Simulation summary

According to r2SCAN meta-GGA, W₂CuNi [P4/mmm, no. 123] has a density of states within about 0.2 eV of the Fermi energy of 0.964 states/eV per atom, an average band velocity magnitude at EF of 3.380 10⁵ m/s, an intraband plasma frequency ωp (isotropic average) of 5.795 eV, an unscreened plasma energy in the basal plane of 6.250 eV, an intraband plasma energy for polarisation parallel to the c axis of 4.757 eV and an orientation-averaged ρλ product of 7.913 10⁻¹⁶ Ω m². According to MN12-SX, Ir₂PdGa₃ [P4/mmm, no. 123] has a density of states within about 0.2 eV of the Fermi energy of 0.178 states/eV per atom. According to MS-PBEl, ScZrN [P6̄m2, no. 187] (+1.5% biaxial strain parallel to (112̄0)) has a density of states within about 0.2 eV of the Fermi energy of 0.384 states/eV per atom, an elastic strain energy of 5.324 meV per atom and a mean in-plane stress σ∥ (positive = tensile) of 3.804 GPa. At the DFT (PBEsol) level, W₄Ru [I4/m, no. 87] shows a density of states within about 0.2 eV of the Fermi energy of 0.847 states/eV per atom, a VRH shear modulus G of 133.2 GPa, an E_Hill of 350.7 GPa, a C11 of 489.5 GPa, a C12 of 210.9 GPa and a C13 of 251.4 GPa. According to TM, NbMoPd [P4/nmm] (+2% biaxial strain in the (001) plane) has a density of states within about 0.2 eV of the Fermi energy of 0.720 states/eV per atom, an elastic strain energy of 12.98 meV per atom and a mean in-plane stress σ∥ (positive = tensile) of 6.799 GPa. At the HSE12 level, L12 NbRh₃ (under biaxial strain of +3% in the (110) plane, other dimensions fixed) shows a density of states within about 0.2 eV of the Fermi energy of 0.331 states/eV per atom, an average band velocity magnitude at EF of 7.139 10⁵ m/s, an elastic strain energy of 51.84 meV per atom and a mean in-plane stress σ∥ (positive = tensile) of 18.12 GPa. At the optB86b-vdW+SOC level, Heusler MnRu₂Sn (remark: not the ground state) shows a density of states within about 0.2 eV of the Fermi energy of 0.775 states/eV per atom, a largest single-site spin moment (m_max) of 3.088 μB and a maximum on-site orbital magnetic moment (absolute value) of 0.048 μB. When it is measured, the ordered moment is 3.4 μB (for Mn, 15 K, neutron powder diffraction). According to HSEsol+SOC, MgHf2Zn [P4mm] has a density of states within about 0.2 eV of the Fermi energy of 0.443 states/eV per atom and an average band velocity magnitude at EF of 5.477 10⁵ m/s. According to DFT (PBEsol), VGaFe2 [P4/mmm] has a density of states within about 0.2 eV of the Fermi energy of 0.264 states/eV per atom, an average band velocity magnitude at EF of 2.180 10⁵ m/s, a VRH shear modulus G of 126.8 GPa, an E_Hill of 323.8 GPa, a C11 of 393.5 GPa and a C12 of 156.0 GPa. According to MS-PBEl, BaHfBi₂ [R3̄m, no. 166] (+2% biaxial strain parallel to (0001)) has a density of states within about 0.2 eV of the Fermi energy of 0.243 states/eV per atom, an average band velocity magnitude at EF of 5.376 10⁵ m/s, an elastic strain energy of 4.562 meV per atom and a mean in-plane stress σ∥ (positive = tensile) of 1.148 GPa. At the TPSS level, Ni₄ZnAl₃ [P4/mmm, no. 123] shows a density of states within about 0.2 eV of the Fermi energy of 0.474 states/eV per atom. At the DFT (PBEsol) level, Sc₂NbZn [P4/mmm, no. 123] (fixed Sc₂ZrZn cell) shows a density of states within about 0.2 eV of the Fermi energy of 0.963 states/eV per atom and an average band velocity magnitude at EF of 2.929 10⁵ m/s. According to optB86b-vdW, Ti₃PtN [Pmmm, no. 47] has a density of states within about 0.2 eV of the Fermi energy of 0.893 states/eV per atom. According to HSE12s, SrAu₂ZnGa [I4̄m2, no. 119] has a density of states within about 0.2 eV of the Fermi energy of 0.417 states/eV per atom. According to r2SCAN meta-GGA, SrAg5 [P6/mmm] (-1.5% biaxial strain in the (11-20) plane) has a density of states within about 0.2 eV of the Fermi energy of 0.397 states/eV per atom, an elastic strain energy of 3.189 meV per atom and a mean in-plane stress σ∥ (positive = tensile) of -1.529 GPa. At the TM level, ScHf2Cu3 [P4/mmm] (remark: doubtful: the cell isn't fully relaxed) shows a density of states within about 0.2 eV of the Fermi energy of 1.219 states/eV per atom. According to DFT (PBEsol), Cu [Fm-3m] (+1.5% biaxial strain in the (110) plane) has a density of states within about 0.2 eV of the Fermi energy of 0.302 states/eV per atom, an average band velocity magnitude at EF of 10.81 10⁵ m/s, an intraband plasma frequency ωp (isotropic average) of 9.003 eV, an orientation-averaged ρλ product of 6.603 10⁻¹⁶ Ω m², an elastic strain energy of 4.897 meV per atom and a mean in-plane stress σ∥ (positive = tensile) of 4.314 GPa. When unstrained Cu (Fm-3m) is measured, the plasma energy is 9.04 eV (unscreened Drude value). According to WC, TaV₃Si₂C₂ [P3m1, no. 156] (fixed TaV₃Ga₂C₂ cell) has a density of states within about 0.2 eV of the Fermi energy of 0.720 states/eV per atom. At the optB86b-vdW level, Co₄HfNbSi₄ [Cmmm, no. 65] (+2.4% axial strain in the [100] direction) shows a density of states within about 0.2 eV of the Fermi energy of 0.540 states/eV per atom. At the mBEEF level, TiAg₃Te₄ [P4̄3m, no. 215] shows a density of states within about 0.2 eV of the Fermi energy of 0.834 states/eV per atom. According to DFT (PBEsol), Ge₂SiC [P4̄m2, no. 115] (under 6 GPa) has a density of states within about 0.2 eV of the Fermi energy of 0.063 states/eV per atom. According to MGGAC, Cu2Ga3 [P-3m1] (+2.25% uniaxial strain along [0001]) has a density of states within about 0.2 eV of the Fermi energy of 0.335 states/eV per atom. At the r2SCAN-L level, cubic BaFeO3 [Pm-3m] (-1.2% biaxial strain in the (111) plane) shows a density of states within about 0.2 eV of the Fermi energy of 0.228 states/eV per atom, a spin polarisation near the Fermi level of -15.65 %, a largest single-site spin moment (m_max) of 2.915 μB, an elastic strain energy of 4.066 meV per atom and a mean in-plane stress σ∥ (positive = tensile) of -4.268 GPa. According to PBEsol+SOC, MoMn₂Al [Fm3̄m, no. 225] (-1.5% biaxial strain parallel to (001)) has a density of states within about 0.2 eV of the Fermi energy of 0.845 states/eV per atom, a largest single-site spin moment (m_max) of 0.758 μB and a maximum on-site orbital magnetic moment (absolute value) of 0.021 μB.